DFT results

At the HSE06+D3 level, triclinic CI$_5$NS$_2$ [#2] (remark: doubtful: two programs disagree under rev-vdW-DF2) shows a lattice constant a of 8.580 Å and a lattice constant b of 8.876 Å. According to MACE-MPA-0 (machine-learned potential), orthorhombic Cu$_2$SiTe$_3$ [#44] has a shear modulus (Hill average) of 19.87 GPa, a Young's modulus (Hill average) of 52.49 GPa, a Poisson's ratio (Hill average) of 0.321, a longitudinal speed of sound in a polycrystal of 3.681 km/s, a transverse speed of sound in a polycrystal of 1.891 km/s and an elastic Debye temperature of 210.7 K. At the DFT (PBEsol) level, tetragonal Fe$_4$CoIn$_5$ [#123] (remark: doubtful) shows a density of states within about 0.2 eV of the Fermi level of 1.146 states/eV per atom, a spin polarisation near the Fermi level of -60.18 %, a largest spin moment on one atom of 2.104 μB, a magnetocrystalline anisotropy (positive for an easy axis) of -0.032 meV/atom, a magnetocrystalline anisotropy per volume (positive for an easy axis) of -0.337 MJ/m³ and an orbital moment of the most magnetic element of 0.103 μB. According to r2SCAN meta-GGA, monoclinic Li$_2$HgSiSSe$_3$ [#8] has a calculated band gap of 1.64 eV. According to r2SCAN meta-GGA, monoclinic ordered Sn$_{0.25}$Si$_{0.75}$O$_2$ [#5] (under biaxial strain of +3% in the (001) plane) has a volume of 16.0 Å³/atom. According to evGW0@r2SCAN, GaBP2 [P3m1] (+0.8% biaxial strain in the (11-20) plane) has a calculated band gap of 0.99 eV. At the HSE06+D3 level, trigonal IrSF [#156] shows a calculated band gap of 2.47 eV. At the r2SCAN+rVV10 level, monoclinic C$_7$H$_5$P [#7] (P = 1 GPa) shows a calculated band gap of 2.85 eV. According to r2SCAN meta-GGA, tetragonal Au$_2$CuIn [#139] has a volume of 17.0 Å³/atom. Experimentally, AgSbS2 (C2/c) has a volume of 23.17 Å³/atom (diffraction). According to MS2, tetragonal silver antimony sulfide [#99] has a volume of 21.8 Å³/atom. At the r2SCAN meta-GGA level, tetragonal Nb$_3$Cr [#123] shows a density of states within about 0.2 eV of the Fermi level of 1.145 states/eV per atom, a mean Fermi velocity of 4.666 10⁵ m/s and an energy relative to the C2/m structure of -12.28 meV/atom. According to DFT (PBEsol), hexagonal Zr$_3$InN$_2$ [#194] has a volume of 15.3 Å³/atom. At the SevenNet-0 (machine-learned potential) level, tetragonal Cs$_2$InH$_4$F [#123] shows a bulk modulus of 16 GPa. At the DFT-LDA level, tetragonal indium monoselenide [#139] (under biaxial strain of +1% in the (001) plane) shows a density of states within about 0.2 eV of the Fermi level of 0.147 states/eV per atom, an energy relative to the unstrained cell of 1.793 meV/atom and a mean in-plane stress, positive in tension of 1.308 GPa. At the optB86b-vdW level, 211 MAX phase Ta$_2$AlC shows a volume of 14.3 Å³/atom. According to DFT (PBEsol), orthorhombic K$_2$BaIrO$_5$ [#71] (under biaxial strain of -0.5% in the (001) plane) has a density of states within about 0.2 eV of the Fermi level of 0.686 states/eV per atom, an energy relative to the unstrained cell of 0.677 meV/atom and a mean in-plane stress, positive in tension of -1.172 GPa. According to DFT (PBEsol), LiZrIrSi [F-43m] has a bulk modulus of 172 GPa. According to evGW@r2SCAN, triclinic PtSe$_5$SF$_2$ [#1] has a calculated smallest direct gap of 2.278 eV. According to r2SCAN+SOC, monoclinic Hf$_2$NbVN$_4$ [#8] has a density of states within about 0.4 eV of the Fermi level of 0.249 states/eV per atom. According to PET-OMat-S (machine-learned potential), Zr2Ta2NbRu [C2/m] has an energy of formation of -0.23 eV/atom. At the DFT (PBEsol) level, monoclinic PdC$_2$O$_4$ [#14] (same cell size and shape as NiC$_2$O$_4$) shows a reflectance at 589 nm of 11.23 %, a refractive index at 589 nm of 1.918, an extinction coefficient at 589 nm of 0.357, a refractive index at 193 nm of 1.618 and an extinction coefficient at 193 nm of 1.033. According to r2SCAN meta-GGA, tetragonal Cs$_3$Cu$_2$Cl$_3$IBr [#119] has a volume of 34.7 Å³/atom. When C6H9N5Pd (P-1) is measured, the volume is 10.02 Å³/atom (150 K, diffraction). At the r2SCAN+D3(BJ) level, triclinic C$_6$H$_9$N$_5$Pd [#2] shows a volume of 9.6 Å³/atom. According to PBEsol+DMFT, tetragonal MnFe$_3$Ga$_4$ [#123] has a largest lasting moment of a d shell in the paramagnet of 2.272 μB and a largest instantaneous moment of a d shell of 2.779 μB. At the HISS level, Mg5Zn [Amm2] (+1% biaxial strain in the (100) plane) shows a volume of 21.6 Å³/atom. At the PET-OMat-S (machine-learned potential) level, tetragonal Mn$_3$Co$_4$Pd [#115] shows a volume of 11.9 Å³/atom. According to HSE06 hybrid DFT, murdochite-type Mg$_6$MnO$_8$ has a calculated band gap of 4.17 eV. At the HSE06+BSE level, monoclinic ordered Ba$_{0.5}$Sr$_{0.5}$BiO$_3$ [#8] shows a median energy of the optical transitions of 3.140 eV. At the HSE03 level, trigonal Pb$_5$SnS$_5$Te [#156] (under biaxial strain of -0.5% in the (0001) plane) shows a calculated smallest direct gap of 0.780 eV. At the DFT (PBEsol) level, TaWMoCo5 [Amm2] (remark: without LO-TO splitting) shows a top optical phonon of 277 cm-1. At the r2SCAN meta-GGA level, Ba2Zn7Al [P-4m2] shows a lattice constant a of 4.443 Å, a lattice constant c of 11.20 Å, a density of 5.700 g/cm³ and a mean distance to the nearest neighbour of 2.777 Å. In the lab, VFe (Pm-3m) shows an ordered moment of 0.9 μB (for Fe, ordered alloy, sublattice average, slight atomic disorder, neutron diffraction). According to r2SCAN+SOC, tetragonal VFe [#123] (remark: doubtful) has a density of states within about 0.2 eV of the Fermi level of 0.851 states/eV per atom, a largest spin moment on one atom of 2.463 μB and a largest orbital moment on one atom, in size of 0.040 μB.